Simulation summary

## HfSiO4 [I41md], at 10 GPa
DFT (LDA) results
V/N: 9.6 Å³/atom
expt.: HfSiO4 (I41/amd) at ambient pressure: volume 10.73 Å³/atom (diffraction)

## LiSbZr<sub>2</sub>O<sub>6</sub> [P4/mmm, no. 123]
MACE-MPA-0 (machine-learned potential) results
V/N: 14.3 Å³/atom

## alpha-lithium nitride, uniaxial strain ε = -1% along [0001]
DFT (r2SCAN) results
V/N: 11.0 Å³/atom
expt.: unstrained Li3N (P6/mmm): volume 11.36 Å³/atom (diffraction)

## ordered Hg<sub>0.25</sub>Zn<sub>0.75</sub>Se [Cm, no. 8]
MACE-MPA-0 (machine-learned potential) results
V/N: 25.4 Å³/atom

## gamma-magnesium orthosilicate
optB88-vdW results
V/N: 9.7 Å³/atom
expt.: volume 9.36 Å³/atom (diffraction)

## ZrPtSe4 [P-3m1]
DFT (LDA) results
V/N: 21.4 Å³/atom

## AlB3N4 [Imm2]
rev-vdW-DF2 results
V/N: 10.3 Å³/atom

## MgPbBi2 [P4/mmm], -2.4% biaxial strain in the (001) plane
PET-OMAD-S (machine-learned potential) results
V/N: 27.8 Å³/atom

## AuAg [P6<sub>3</sub>/mmc, no. 194]
DFT (PBE) results
V/N: 21.3 Å³/atom

## gamma-copper iodide, -1.5% (111) biaxial strain
GFN1-xTB (tight binding) results
V/N: 29.2 Å³/atom
expt.: unstrained CuI (F-43m): volume 27.74 Å³/atom (diffraction)

## Ruddlesden-Popper Sr<sub>2</sub>ZrO<sub>4</sub> [I4/mmm, no. 139]
SevenNet-0 (machine-learned potential) results
V/N: 16.0 Å³/atom

## B1 lanthanum antimonide
DFT (PBEsol) results
V/N: 33.5 Å³/atom
expt.: volume 34.17 Å³/atom (diffraction)